Compound, Symmetry, Functional, Remark, Result, experiment
SrNb₂O₆, "Pnma, orthorhombic", HSE06, -, calculated smallest direct gap 4.48 eV; theoretical density 5.19 g/cc; ΔE vs. competing phases -31 meV atom⁻¹, "SrNb2O6 (P21/c): band gap 4.18 eV (powder, UV-vis diffuse reflectance absorption edge); SrNb2O6 (monoclinic, P21/c): density 5.11 g/cm³ (298 K)"
BaGdCo₂O₅, "P4/mmm, tetragonal", r2SCAN, -, formation energy per atom -2.32 eV/atom, -
Mg₂CoTa₂O₈, "C2/c, monoclinic", r2SCAN, the magnetic order is undecided, maximum on-site magnetic moment 2.57 μB; saturation magnetization 0.24 T; FM stabilisation energy against the most favourable competing order 0.0 meV per magnetic atom, -
Ba₂GaGeP, "P2₁/m, monoclinic", r2SCAN, -, "κ_ph,a (300 K, r2SCAN BTE) 1.16 W/m·K; κ_ph(300 K) parallel to b from the Peierls–Boltzmann equation at the r²SCAN level 3.38 W/m·K; lattice thermal conductivity along the c axis at 300 K (BTE, r2SCAN) 1.28 W/m·K; phonon mean-free-path at a normalised accumulated thermal conductivity of 0.5 at 300 K (Peierls–Boltzmann equation, r²SCAN) 21.6 nm; isotopically pure average lattice thermal conductivity at 300 K (r2SCAN, BTE) 1.98 W/m·K; four-phonon scattering fraction for heat-carrying modes at 300 K from the Boltzmann transport equation with r2SCAN 11.3 %", -
L12 TiZn3, Pm-3m, "r²SCAN, from the optical spectrum", -, Drude plasma frequency 3.85 eV, -
ZrSn₂ (101), "Fddd, orthorhombic", r²SCAN+rVV10, -, work function 4.20 eV, -
Ag5Al6, C2/m, r2SCAN, -, atomic volume 16.4 Å3/atom, -
LiMgAlF6, P321, r²SCAN+rVV10, -, bulk modulus 90 GPa, -
HfS₅, "Cmcm, orthorhombic", vdW-DF3-opt2, -, formation energy per atom -0.74 eV/atom, -
Li₃Mg₈Ag (010), "C2/m, monoclinic", r2SCAN, -, γ_surf 0.78 J/m², -
shandite Rh₃Sn₂S₂, "R3̄m, rhombohedral", r²SCAN+rVV10, -, theoretical density 8.25 g/cc; ΔE vs. competing phases 13 meV atom⁻¹; E_coh 4.94 eV/atom; DOS at the Fermi level 0.54 per eV per atom, "density 8.243 g/cm³ (trigonal, X-ray density)"
Mn₅Al, "C2/m, monoclinic", r2SCAN, -, maximum on-site magnetic moment 3.72 μB; saturation magnetization 0.00 T; absolute DOS spin polarization at E_F 0.00 %, -